First-principles data

MgCu2TiTe4 (space group I-4) / DFT (PBEsol) (remark: doubtful) / electron effective mass: 0.73 m_e
PtRh6 (space group C2/m), -0.8% [010] uniaxial strain / r2SCAN meta-GGA / density of states within about 0.2 eV of the Fermi level: 1.341 states/eV per atom / energy relative to the unstrained cell: 0.839 meV/atom / uniaxial stress, positive in tension: -2.459 GPa
Co2NiSn (space group P4/mmm) / optB86b-vdW / formation energy: 0.01 eV/atom
BaIrO6Si (space group P312), using the BaIrGeO6 cell parameters / revTPSS / density of states within about 0.2 eV of the Fermi level: 0.429 states/eV per atom / spin polarisation near the Fermi level: 25.63 % / largest spin moment on one atom: 1.225 μB
Fe5Sn (space group P-3m1) / DFT (PBEsol) / calculated band gap: 0.00 eV
As2CeRu2 (space group I4/mmm), +2% (001) biaxial strain / HSE06 hybrid DFT / magnetic moment: 0.18 μB/atom [lab value: unstrained As2CeRu2 (I4/mmm): saturation moment per atom 0.234 μB (powder, in a saturating field, along c, 2 K, high-field magnetisation along the easy axis)]
Rb2AgTlF6 (space group C2/m), -2% uniaxial strain along [100] / DFT (PBEsol) (remark: doubtful) / hole mass (harmonic mean over directions): 1.741 m_e
Ga2Al5Bi7 (space group R3m) / PET-OMat-S (machine-learned potential) / shear modulus (Hill average): 21.03 GPa / Young's modulus (Hill average): 53.14 GPa / elastic constant C11: 69.94 GPa / elastic constant C12: 23.69 GPa / elastic constant C13: 18.88 GPa / elastic constant C33: 74.48 GPa
AgF6Rb2Rh (space group Fm-3m) / HSE06 hybrid DFT / lattice constant a: 8.777 Å / density: 4.870 g/cm³ / mean distance to the nearest neighbour: 2.251 Å
Bi4SSeTe4 (space group P2/m), ε = -2.25% along [010], all other strain components zero / HSE06+D3 / calculated band gap: 0.72 eV
V3Pb (space group Cmcm) / DFT (PBEsol) / bulk modulus: 133 GPa
AlLa2MnO6 (space group P4/mmm) / DFT (PBEsol) (remark: doubtful; without LO-TO splitting) / highest zone-center phonon: 757 cm-1
C2Ge2Sn (space group Imm2) / DFT (PBEsol) / formation energy: 1.07 eV/atom
Co3Ni2 (space group P4/mmm), +1.5% (110) biaxial strain / DFT (PBEsol) / density of states within about 0.2 eV of the Fermi level: 1.110 states/eV per atom / spin polarisation near the Fermi level: -72.36 % / largest spin moment on one atom: 1.732 μB / energy relative to the unstrained cell: 3.891 meV/atom / mean in-plane stress, positive in tension: 3.917 GPa
HfSb (space group Fm-3m) / DFT (PBEsol) / formation energy: -0.36 eV/atom
As2Ba4S (space group Fd-3m) / DFT (PBEsol) / electron effective mass: 0.38 m_e